DFT results

Calculations on La2MgNiO6 in C2/m with r²SCAN+U yield a volume of 11 Å³/atom. With r2SCAN, we obtain for Ba4Nb2TcO12 in R3m a volume of 14 Å³/atom. Calculations on Tl2FeVF6 in I4/mmm with r²SCAN+U yield a volume of 15 Å³/atom. Calculations on lead(II) sulfide in P63/mmc with r²SCAN+rVV10 yield a volume of 32 Å³/atom. As measured, PbS (Fm-3m) has a volume of 25.91 Å³/atom (150 K, diffraction). Calculations on Fr2NaYF6 in Fm-3m with r2SCAN yield a volume of 19 Å³/atom. With r²SCAN+U, we obtain for BaMn3(CO3)4 in R32 a volume of 12 Å³/atom. Calculations on FrH5I2O6F4 in P21/c with r2SCAN yield a volume of 14 Å³/atom. Calculations on Mg2NiPt in I4/mmm with r2SCAN yield a volume of 15 Å³/atom. With r²SCAN+U, we obtain for Cs2Cu3ZrF12 in R-3m a volume of 17 Å³/atom. When it is measured, the volume is 16.79 Å³/atom (292 K, diffraction). Calculations on Sr2Mg6IrPd in Fm-3m with r2SCAN yield a volume of 26 Å³/atom. Calculations on Rb2PrPmSe4 in P2/m with r²SCAN+rVV10 yield a volume of 32 Å³/atom. Calculations on Mg2Ag5In3 in C2/m with r2SCAN yield a volume of 20 Å³/atom.